Simulation summary

We ran HISS on Bi2Si3O9 (P6_3/m) and found that its calculated widest gap near the Fermi level is 6.056 eV and its calculated gap between filled and empty levels is 6.056 eV.
We ran HSE06+D3(BJ) on PtS4F (P-1) and found that its calculated widest gap near the Fermi level is 2.438 eV and its calculated gap between filled and empty levels is 2.438 eV.
When Nb3AgO8 (Cm) is calculated with optB86b-vdW, the calculated widest gap near the Fermi level is 2.182 eV and the calculated gap between filled and empty levels is 2.182 eV.
We ran DD-r2SCANH on Ir substituting for Zn (site 2 of 2) in Zn3V2O8 (Cmce) (1 in 6) and found that its calculated widest gap near the Fermi level is 1.516 eV, its calculated gap between filled and empty levels is 0.000 eV, its net spin moment of the cell is 1 μB and its largest spin moment on one atom is 0.442 μB. Experiment gives undoped Zn3V2O8 (Cmce) a band gap of 2.96 eV (powder, UV-vis absorption edge with integrating sphere).
When VCu3Ba2S6 (C2/c) is calculated with HSE06, the calculated widest gap near the Fermi level is 1.552 eV and the calculated gap between filled and empty levels is 1.552 eV.
When a neutral Ge interstitial in SnGeO4 (C2/m) (36-atom cell) is calculated with DD-r2SCANH, the calculated widest gap near the Fermi level is 4.144 eV and the calculated gap between filled and empty levels is 4.144 eV.
When In3Ga2P5 (Imm2) is calculated with CAM-B3LYP, the calculated widest gap near the Fermi level is 4.225 eV and the calculated gap between filled and empty levels is 4.225 eV.
We ran HSE06 on neutral interstitial bismuth (Bi_i) in BiMnCsCl6 (P312) (27-atom cell) and found that its calculated widest gap near the Fermi level is 1.994 eV, its calculated gap between filled and empty levels is 1.994 eV, its net spin moment of the cell is 14 μB and its largest spin moment on one atom is 4.569 μB.
When Ca2AsH (Cmcm) is calculated with MS0, the calculated widest gap near the Fermi level is 1.537 eV and the calculated gap between filled and empty levels is 1.537 eV.
When a neutral zinc vacancy (V_Zn) in Zn2CdS3 (Imm2) (30-atom cell) is calculated with HSE06 (remark: doubtful: the moment doesn't fit the electron count, so bands are partly filled on this k-mesh), the calculated widest gap near the Fermi level is 2.425 eV, the calculated gap between filled and empty levels is 0.000 eV, the net spin moment of the cell is 1.751 μB and the largest spin moment on one atom is 0.348 μB.
When gold incorporated on the yttrium sublattice (Au_Y) (site 1 of 2) in bixbyite yttrium sesquioxide (1 in 16) is calculated with DSH (remark: doubtful), the calculated widest gap near the Fermi level is 4.151 eV. Measurements on undoped Y2O3 (cubic, Ia-3) find a band gap of 5.6 eV.
We ran HSE06 on tin incorporated on the scandium sublattice (Sn_Sc) in Ti2ScKO6 (C2/c) (1 in 4) and found that its calculated widest gap near the Fermi level is 2.677 eV, its calculated gap between filled and empty levels is 1.454 eV, its net spin moment of the cell is 1 μB and its largest spin moment on one atom is 0.148 μB.
We ran HSE06 on barium nickel trioxide (P6_3mc) and found that its calculated widest gap near the Fermi level is 3.193 eV and its calculated gap between filled and empty levels is 3.193 eV.
When neutral interstitial phosphorus (P_i) in stillwellite-type lead borophosphate (24-atom cell) is calculated with HSE06, the calculated widest gap near the Fermi level is 2.229 eV, the calculated gap between filled and empty levels is 2.229 eV, the net spin moment of the cell is 1 μB and the largest spin moment on one atom is 0.139 μB.
We ran r2SCAN+D3(BJ) on PtSnSe4 (C2/m) and found that its calculated widest gap near the Fermi level is 0.756 eV and its calculated gap between filled and empty levels is 0.756 eV.
When silicon incorporated on the carbon sublattice (Si_C) in Y2CS (P6_3/mmc) (1 in 8) is calculated with PBEsol0 (remark: doubtful: the cell isn't fully relaxed), the calculated widest gap near the Fermi level is 0.794 eV and the calculated gap between filled and empty levels is 0.794 eV.
When lithium incorporated on the antimony sublattice (Li_Sb) in tetradymite-type Sb2SeTe2 (1 in 14) is calculated with HSE06, the calculated widest gap near the Fermi level is 0.487 eV. As measured, undoped Sb2SeTe2 (R-3m) has a band gap of 0.34 eV (296 K, optical transmission).
We ran HSE06 on PbCr2Tl2O8 (R-3m) and found that its calculated widest gap near the Fermi level is 3.430 eV and its calculated gap between filled and empty levels is 3.430 eV.
When FeThH6 (R-3m) is calculated with HSE06, the calculated widest gap near the Fermi level is 3.414 eV and the calculated gap between filled and empty levels is 3.414 eV.
We ran r2SCAN on neutral interstitial calcium (Ca_i) in calcium metagermanate (C2/c) (40-atom cell) and found that its calculated widest gap near the Fermi level is 3.067 eV and its calculated gap between filled and empty levels is 3.067 eV.
When wurtzite magnesium telluride (P6_3mc) is calculated with DD-r2SCANH, the calculated widest gap near the Fermi level is 4.162 eV and the calculated gap between filled and empty levels is 4.162 eV. In the lab, MgTe (P63mc) shows a band gap of 3.49 eV (β, wurtzite, direct).
We ran DD-RSH-CAM on AgFr2SbCl6 (Fm-3m) and found that its calculated widest gap near the Fermi level is 3.350 eV and its calculated gap between filled and empty levels is 3.350 eV.
We ran r2SCAN+rVV10 on TaNbO4 (I41) and found that its calculated widest gap near the Fermi level is 1.907 eV and its calculated gap between filled and empty levels is 0.448 eV.
We ran HSE06 on ZnLiRbO2 (C2/m) and found that its calculated widest gap near the Fermi level is 3.814 eV and its calculated gap between filled and empty levels is 3.814 eV.
When molybdenum incorporated on the magnesium sublattice (Mo_Mg) in wolframite-type magnesium wolframate (P2/c) (1 in 4) is calculated with r2SCAN+rVV10, the calculated widest gap near the Fermi level is 2.035 eV and the calculated gap between filled and empty levels is 0.000 eV. Measurements on undoped MgWO4 (wolframite, monoclinic, P2/c) find a band gap of 4.06 eV.
We ran GW (G0W0 from r2SCAN) on fluorine incorporated on the silicon sublattice (F_Si) (site 2 of 3) in orthorhombic barium silicide (Pnma) (1 in 16) and found that its calculated widest gap near the Fermi level is 0.734 eV and its calculated gap between filled and empty levels is 0.734 eV. As measured, undoped BaSi2 (orthorhombic BaSi2 type, Pnma) has a band gap of 1.3 eV (300 K, indirect).
We ran LDA on Ge substituting for Ga in GaAl3N4 (P21) (1 in 4) and found that its calculated widest gap near the Fermi level is 3.262 eV and its calculated gap between filled and empty levels is 0.000 eV. Experimentally, GaAl3N4 (alloy, P63mc) has a band gap of 5.2 eV (film, doped, 295 K, photoluminescence).
When a neutral lead vacancy (V_Pb) (site 1 of 2) in SnPb4S5 (C2/m) (30-atom cell) is calculated with r2SCAN0, the calculated widest gap near the Fermi level is 1.575 eV and the calculated gap between filled and empty levels is 1.575 eV. As measured, undoped Pb0.8Sn0.2S (alloy, Pnma) has a band gap of 1.22 eV (295 K, diffuse reflectance).
We ran WC on elpasolite CuNaRb2F6 and found that its calculated widest gap near the Fermi level is 5.064 eV and its calculated gap between filled and empty levels is 0.928 eV.
We ran HSE06 on scandium incorporated on the molybdenum sublattice (Sc_Mo) (site 2 of 2) in Mo2Zn3O9 (P2_1/m) (1 in 4) and found that its calculated widest gap near the Fermi level is 1.872 eV, its calculated gap between filled and empty levels is 0.348 eV, its net spin moment of the cell is 3 μB and its largest spin moment on one atom is 0.512 μB.
When V2SrP4O14 (P-1) is calculated with PBE0 (remark: doubtful), the calculated widest gap near the Fermi level is 4.025 eV.
We ran HSE06 on Al substituting for Ge in Sn3GeSe4 (Pm) (1 in 4) and found that its calculated widest gap near the Fermi level is 0.409 eV and its calculated gap between filled and empty levels is 0.000 eV.